{"compound": "Y3Ru2Zn4", "space_group": "C2/m", "method": "SG4", "density of electronic states g(E) within roughly 0.2 eV on either side of the Fermi level [states/eV per atom]": 0.550}
{"compound": "PbNiBiF", "space_group": "P4/nmm", "system": "+1.5% strain along the [001] axis, no transverse cell relaxation", "method": "r²SCAN", "remark": "doubtful: the k-mesh, or the interpolation on it, may be too coarse", "density of electronic states g(E) within roughly 0.2 eV on either side of the Fermi level [states/eV per atom]": 0.600}
{"compound": "cesium cobalt trichloride (CsCoCl3)", "space_group": "P6_3/mmc", "system": "+2.25% (0001) biaxial strain", "method": "DFT-LDA", "density of electronic states g(E) within roughly 0.2 eV on either side of the Fermi level [states/eV per atom]": 0.950, "near-EF spin polarization [%]": -99.87, "highest spin magnetic moment among all atomic sites [Bohr magnetons]": 2.390, "measured": "unstrained CsCoCl3 (P63/mmc): ordered moment 3.11 μB (single crystal, for Co, neutron diffraction)"}
{"compound": "MgPtPd2", "space_group": "P4/mmm", "method": "r²SCAN", "density of electronic states g(E) within roughly 0.2 eV on either side of the Fermi level [states/eV per atom]": 0.929, "average Fermi velocity [10⁵ m/s]": 3.880, "Hill shear modulus [GPa]": 53.83, "Young's modulus (Voigt–Reuss–Hill average) [GPa]": 145.4, "C11 [GPa]": 203.6, "C12 [GPa]": 133.4}
{"compound": "FeNi4Cu2", "space_group": "C2/m", "method": "PBEsol+SOC", "density of electronic states g(E) within roughly 0.2 eV on either side of the Fermi level [states/eV per atom]": 0.981, "highest spin magnetic moment among all atomic sites [Bohr magnetons]": 2.685, "maximum absolute site-resolved orbital moment m_orb [Bohr magnetons]": 0.045}
{"compound": "CaInSeS", "space_group": "R3m", "method": "BEEF-vdW", "density of electronic states g(E) within roughly 0.2 eV on either side of the Fermi level [states/eV per atom]": 0.796, "average Fermi velocity [10⁵ m/s]": 2.123}
{"compound": "Co4NiCu3", "space_group": "R-3m", "method": "TM", "density of electronic states g(E) within roughly 0.2 eV on either side of the Fermi level [states/eV per atom]": 0.922, "near-EF spin polarization [%]": -67.12, "highest spin magnetic moment among all atomic sites [Bohr magnetons]": 1.743}
{"compound": "Mo2CrTiN4", "space_group": "P-3m1", "method": "r²SCAN", "density of electronic states g(E) within roughly 0.2 eV on either side of the Fermi level [states/eV per atom]": 0.431, "Hill shear modulus [GPa]": 220.0, "Young's modulus (Voigt–Reuss–Hill average) [GPa]": 544.0, "C11 [GPa]": 597.5, "C12 [GPa]": 195.5, "C13 [GPa]": 192.1}
{"compound": "CoFe2", "space_group": "Cmcm", "method": "PBEsol+SOC", "remark": "doubtful", "density of electronic states g(E) within roughly 0.2 eV on either side of the Fermi level [states/eV per atom]": 1.752, "highest spin magnetic moment among all atomic sites [Bohr magnetons]": 1.225, "maximum absolute site-resolved orbital moment m_orb [Bohr magnetons]": 0.034}
{"compound": "HgGe2SnS4", "space_group": "Cmmm", "method": "TASK", "density of electronic states g(E) within roughly 0.2 eV on either side of the Fermi level [states/eV per atom]": 0.124}
{"compound": "SrBaSb", "space_group": "I4/mmm", "system": "same cell size and shape as SrCaSb", "method": "r²SCAN", "density of electronic states g(E) within roughly 0.2 eV on either side of the Fermi level [states/eV per atom]": 0.382}
{"compound": "Ta5Cr2", "space_group": "R-3m", "system": "+1.5% biaxial strain in the (0001) plane", "method": "optPBE-vdW", "density of electronic states g(E) within roughly 0.2 eV on either side of the Fermi level [states/eV per atom]": 1.118, "strain energy [meV/atom]": 6.902, "mean in-plane stress σ∥ (positive = tensile) [GPa]": 4.403}
{"compound": "Ag6AlSn3", "space_group": "Cm", "system": "same cell size and shape as Ag6AlGa3", "method": "r²SCAN", "remark": "doubtful", "density of electronic states g(E) within roughly 0.2 eV on either side of the Fermi level [states/eV per atom]": 0.284}
{"compound": "Ti2NiZn5", "space_group": "I4/mmm", "method": "HSE", "density of electronic states g(E) within roughly 0.2 eV on either side of the Fermi level [states/eV per atom]": 0.479}
{"compound": "AuRh7", "space_group": "Fm-3m", "system": "uniaxial strain ∥ [110]: +1.2%", "method": "DFT-LDA", "density of electronic states g(E) within roughly 0.2 eV on either side of the Fermi level [states/eV per atom]": 1.696}
{"compound": "MgTaAu6", "space_group": "P4/mmm", "system": "+1.2% (100) biaxial strain", "method": "GGA-PBEsol", "density of electronic states g(E) within roughly 0.2 eV on either side of the Fermi level [states/eV per atom]": 0.595, "strain energy [meV/atom]": 0.291, "mean in-plane stress σ∥ (positive = tensile) [GPa]": 0.506}